First-principles data

Te₂Se (space group #186) (+1.5% uniaxial strain parallel to [0001]) was studied in revM11, where its calculated minimum vertical band gap equals 4.474 eV. Within DD-RSH-CAM, FeC₆Ge₂N₆ (space group #147) (pressure: 2 GPa) (remark: doubtful: the cells may differ in a second way, such as a distortion that only some of them made, so their differences needn't come from the stated change) is found to have a calculated minimum vertical band gap of 6.272 eV. Within DFT-HSE06, SnGe₂C₃Si₂ (space group #1) is found to have a calculated minimum vertical band gap of 0.615 eV. Within HSE06+D3(BJ), Lu₂S₃ (space group #62) (lattice fixed to that of Sb₂S₃) is found to have a calculated minimum vertical band gap of 2.578 eV and a median optical transition energy E_med of 6.035 eV. Pb₃S₂Se (space group #15) was studied in revM06, where its calculated minimum vertical band gap equals 2.080 eV. Within DFT-HSE06, Ag2HgSiS4 (space group Pmn21) (-4.5% biaxial strain in the (001) plane) is found to have a calculated minimum vertical band gap of 1.658 eV, a median optical transition energy E_med of 6.772 eV, an energy relative to the unstrained structure of 26.43 meV per atom and an avg. in-plane stress (+ = tension) of -3.970 GPa. CsGaO2 (space group Fd-3m) was studied in r2SCAN+rVV10, where its calculated minimum vertical band gap equals 3.917 eV. Ga7N2P2As3 (space group Cm) was studied in DFT-HSE06, where its calculated minimum vertical band gap equals 1.041 eV and its harmonic mean of the directional hole effective masses equals 0.187 mₑ. Within DFT-HSE06, ScGa3Al2N6 (space group C222) is found to have a calculated minimum vertical band gap of 4.261 eV. In₂K₃Br₅ (space group #139) (-1.2% isotropic strain within the (100) plane) was studied in vdW-DF-cx, where its calculated minimum vertical band gap equals 1.808 eV. Within HSE12, In7AlP8 (space group Amm2) is found to have a calculated minimum vertical band gap of 1.947 eV. Within GW (G₀W₀@r2SCAN), CaK₂Br₄ (space group #139) is found to have a calculated minimum vertical band gap of 6.724 eV. Within revM06, Mg7ZnO8 (space group R-3m) is found to have a calculated minimum vertical band gap of 7.773 eV. Within RS-DDH, Mo₂PbSrO₈ (space group #82) (-1.6% uniaxial strain parallel to [001]) is found to have a calculated minimum vertical band gap of 5.268 eV. C₂₀H₁₂Br₂N₄O₄ (space group #9) was studied in DFT (LDA), where its calculated minimum vertical band gap equals 1.269 eV. Within HSE06+D3(BJ), PtSnTiSe₆ (space group #146) (lattice fixed to that of TiSnPtS₆) is found to have a calculated minimum vertical band gap of 1.072 eV. TaRb₂FrTe₄ (space group #121) was studied in DFT-HSE06, where its calculated minimum vertical band gap equals 2.099 eV and its harmonic mean of the directional hole effective masses equals 0.917 mₑ. Within DD-r2SCANH+SOC, ordered Cd₀.₅Hg₀.₅S (space group #33) (-1.5% isotropic strain within the (001) plane) is found to have a calculated minimum vertical band gap of 1.504 eV. Sn₂TiSSe₅ (space group #156) (lattice fixed to that of HfSn₂SSe₅) was studied in evGW0@r2SCAN, where its calculated minimum vertical band gap equals 1.612 eV. Within rev-vdW-DF2, α-WLa₂O₆ (-2.25% isotropic strain within the (001) plane) is found to have a calculated minimum vertical band gap of 2.846 eV. C₇H₆ClNO₂ (space group #2) was studied in HSE06+D3, where its calculated minimum vertical band gap equals 4.730 eV. MgBaF₄ (space group #63) (+2% uniaxial strain parallel to [010]) was studied in DFT-PBEsol, where its calculated minimum vertical band gap equals 6.971 eV. When unstrained MgBaF4 (Cmc21) is measured, the optical gap is 9.5 eV (absorption onset from transmission and excitation spectra). Within DFT-HSE06, MgPb3TeS2Se (space group P1) is found to have a calculated minimum vertical band gap of 1.703 eV and a harmonic mean of the directional hole effective masses of 0.291 mₑ. SrSO₃ (space group #11) was studied in HSE06@PBE, where its calculated minimum vertical band gap equals 5.974 eV.